Sm<sub>5</sub>Sr<sub>16</sub>K<sub>3</sub>SbAsS<sub>22</sub> (space group Cm, monoclinic); HSE06 (remark: 4f levels left out); computed VBM–CBM gap 1.95 eV
Ga<sub>2</sub>La<sub>4</sub>O (space group I4/mmm, tetragonal); r²SCAN+rVV10; formation energy per atom -1.24 eV per atom
tetragonal MoSrO<sub>4</sub>, (001) face; r2SCAN; ionisation energy 7.40 eV
Na3LiBa4Te4F4 (space group P-42m); r²SCAN+rVV10; shear modulus 20 GPa; Young's modulus (Y) 50 GPa
Mo<sub>4</sub>CuLa<sub>2</sub>KO<sub>16</sub> (space group P1, triclinic), (10-1) face; r2SCAN (remark: perhaps lowered by a distortion); surface energy 0.61 J/m²
Zn<sub>8</sub>Mg<sub>3</sub>TlTe<sub>12</sub> (space group P1, triclinic), (100) face; r2SCAN; surface energy 0.34 J/m²
Fe<sub>5</sub>Mn<sub>7</sub>Ge<sub>6</sub> (space group Amm2, orthorhombic); r2SCAN; formation energy per atom -0.14 eV per atom
GaIn<sub>4</sub>As<sub>5</sub> (space group I-4, tetragonal); HSE06; computed direct band gap 0.58 eV; computed E<sub>g</sub> (with SOC) 0.46 eV [measured: Ga0.2In0.8As (alloy, F-43m): band gap 0.51 eV (film, 300 K, direct, epitaxial single crystal on (100) GaAs, n = 1e17 to 1e18 cm-3, electroreflectance); In0.8Ga0.2As (alloy, zinc blende, F-43m): band gap 0.55 eV (film, 77 K, photoluminescence)]
SrCuAu (space group P63/mmc); r2SCAN; theoretical density 8.12 g/cm³; cohesive energy 3.52 eV per atom; Fermi-level density of states 0.348 per eV per atom
MgOHBr (space group P3m1, trigonal); r2SCAN; computed direct band gap 3.42 eV
Ag<sub>2</sub>Ru<sub>2</sub>Ti<sub>3</sub> (space group I4/mmm, tetragonal); r2SCAN; formation energy per atom -0.41 eV per atom
SeO<sub>2</sub> (space group Pna2<sub>1</sub>, orthorhombic); r²SCAN+rVV10; stabilisation energy of the self-trapped hole relative to the delocalised hole 0.39 eV; self-trapped hole level depth 1.22 eV
SrPtO3 (space group Pnma); r²SCAN, with faces that a learned potential relaxed and DFT didn't; E<sub>form</sub> of a 5 nm particle from MLFF-relaxed slabs not re-relaxed in DFT -1.590 eV per atom
CsIr4Al3Ge (space group P4/nmm); r²SCAN+rVV10; theoretical density 10.94 g/cm³; energy above the convex hull of competing phases 5 meV atom⁻¹; cohesive energy 5.94 eV per atom; Fermi-level density of states 0.21 per eV per atom
Na<sub>3</sub>HI<sub>2</sub> (space group C2/c, monoclinic); HSE06; computed VBM–CBM gap 5.08 eV
calcite-type GaBO<sub>3</sub>; HSE06; atomic volume 8.6 Å³/atom [measured: volume 8.53 Å³/atom (100 K, diffraction)]